orthorhombic FeLaO$_{3}$ | r2SCAN+U | V/N: 12.2 Å^3/atom [measured: volume = 12.14 Å³/atom (275 K, diffraction)]
BP$_{2}$ (space group Cmc2$_{1}$) | r2SCAN+rVV10 | magnetization M: 0.00 Bohr magnetons per atom
ThNF (space group R$\bar{3}$m) | HSE06 | calculated smallest direct band-gap energy E$_{g}$,dir: 3.40 eV [measured: band gap = 3.0 eV (approximate experimental value)]
BaSmCuFeO5 (space group P4mm) | r2SCAN+U | maximum spin polarization of the current over all directions: 0.0 % | max. AM spin splitting: 0.00 eV | average altermagnetic (AM) splitting of opposite-spin bands: 0.000 eV
K2NaSb (space group F-43m) | r2SCAN+rVV10 | magnetization M: 0.00 Bohr magnetons per atom
TlInS2 (space group R-3m) | r²SCAN | density ρ: 6.56 g/cm^3 | formation energy with respect to competing phases: -18 meV/atom | cohesive energy (E$_{coh}$): 3.30 eV/atom
K2NaAlAs2 (space group Ibam) | r2SCAN+rVV10 | magnetization M: 0.00 Bohr magnetons per atom
CrNiCu$_{2}$O$_{4}$ (space group P2/m) | r2SCAN+U | density ρ: 5.80 g/cm^3 | formation energy with respect to competing phases: 38 meV/atom | DOS(E$_{F}$): 0.26 per eV per atom
Pd$_{4}$CoLa (space group P4/mmm) | PBE | density ρ: 10.06 g/cm^3 | formation energy with respect to competing phases: 98 meV/atom | cohesive energy (E$_{coh}$): 4.47 eV/atom | DOS(E$_{F}$): 0.64 per eV per atom
CuPt$_{2}$Fe (space group Cmmm) | r²SCAN | density ρ: 15.44 g/cm^3 | cohesive energy (E$_{coh}$): 5.25 eV/atom | DOS(E$_{F}$): 0.621 per eV per atom [measured: CuPt2Fe (tulameenite, P4/mmm): density = 15.62 g/cm³ (calculated from X-ray cell)]
CrFe$_{2}$CuS$_{5}$ (space group Pnma) | r²SCAN | V/N: 18.6 Å^3/atom
Bi$_{3}$Sm (space group P6$_{3}$/mmc) | r2SCAN+rVV10 | V/N: 30.2 Å^3/atom